Calculated properties

[PET-OMAD-S (machine-learned potential)] CdHgZnS3 (space group Imm2): shear modulus (Hill average) = 20.49 GPa, Young's modulus (Hill average) = 55.58 GPa
[PET-MAD-S 1.6 (machine-learned potential)] Zn2Ag3In3 (space group P-6m2): shear modulus (Hill average) = 15.02 GPa, Young's modulus (Hill average) = 41.66 GPa, elastic constant C11 = 68.01 GPa, elastic constant C12 = 51.67 GPa, elastic constant C13 = 53.55 GPa, elastic constant C33 = 119.3 GPa
[SevenNet-0 (machine-learned potential)] AgScF4 (space group R-3m): shear modulus (Hill average) = 13.01 GPa, Young's modulus (Hill average) = 36.86 GPa, elastic constant C11 = 100.9 GPa, elastic constant C12 = 81.28 GPa, elastic constant C13 = 52.35 GPa, elastic constant C33 = 95.04 GPa
[SevenNet-0 (machine-learned potential)] fcc Ag: shear modulus (Hill average) = 15.75 GPa, Young's modulus (Hill average) = 44.68 GPa, elastic constant C11 = 104.2 GPa, elastic constant C12 = 84.42 GPa, elastic constant C44 = 21.50 GPa [measured: shear modulus = 28 GPa (approximate), Young's modulus = 75.8 GPa (fcc, average), C11 = 124 GPa (single crystal, 300 K), C12 = 93.67 GPa (300 K, adiabatic), C44 = 46.12 GPa (300 K, adiabatic)]
[EAM (force field)] Co2NiCu2 (space group R3m): shear modulus (Hill average) = 63.51 GPa, Young's modulus (Hill average) = 166.4 GPa, elastic constant C11 = 260.4 GPa, elastic constant C12 = 105.1 GPa, elastic constant C13 = 79.52 GPa, elastic constant C33 = 267.8 GPa
[PBEsol] TiCo (space group Pm-3m) (remark: not the ground state; doubtful): shear modulus (Hill average) = 52.61 GPa, Young's modulus (Hill average) = 143.6 GPa, Poisson's ratio (Hill average) = 0.364, longitudinal speed of sound in a polycrystal = 5.936 km/s, transverse speed of sound in a polycrystal = 2.741 km/s, elastic Debye temperature = 394.4 K [measured: shear modulus = 54 GPa, Young's modulus = 143 GPa, Debye temperature = 400 K (from elastic constants, quoted from Siethoff)]
[PET-OMat-S (machine-learned potential)] RbSn2PCl6 (space group P4/mmm): shear modulus (Hill average) = 10.75 GPa, Young's modulus (Hill average) = 28.26 GPa, elastic constant C11 = 55.45 GPa, elastic constant C12 = 8.53 GPa, elastic constant C13 = 10.88 GPa, elastic constant C33 = 56.54 GPa
[rev-vdW-DF2] B2NP (space group P-6m2): shear modulus (Hill average) = 43.59 GPa, Young's modulus (Hill average) = 112.7 GPa, elastic constant C11 = 438.2 GPa, elastic constant C12 = 229.3 GPa, elastic constant C13 = -0.06 GPa, elastic constant C33 = 32.31 GPa
[LDA] rhombohedral GeSe (space group R3m): shear modulus (Hill average) = 38.90 GPa, Young's modulus (Hill average) = 94.62 GPa, elastic constant C11 = 129.7 GPa, elastic constant C12 = 26.79 GPa, elastic constant C13 = 34.88 GPa
[vdW-DF-cx] Sb2S3 (space group R-3m): shear modulus (Hill average) = 27.21 GPa, Young's modulus (Hill average) = 66.52 GPa, elastic constant C11 = 101.5 GPa, elastic constant C12 = 27.28 GPa, elastic constant C13 = 23.18 GPa, elastic constant C33 = 42.35 GPa
[PET-OMat-S (machine-learned potential)] MnFePd3Ni3 (space group P-4m2): shear modulus (Hill average) = 69.78 GPa, Young's modulus (Hill average) = 182.9 GPa, elastic constant C11 = 215.7 GPa, elastic constant C12 = 140.5 GPa, elastic constant C13 = 128.6 GPa, elastic constant C33 = 220.9 GPa
[LDA] Ge3C (space group P-4m2): shear modulus (Hill average) = 79.96 GPa, Young's modulus (Hill average) = 194.8 GPa, elastic constant C11 = 227.8 GPa, elastic constant C12 = 47.38 GPa, elastic constant C13 = 72.57 GPa, elastic constant C33 = 196.2 GPa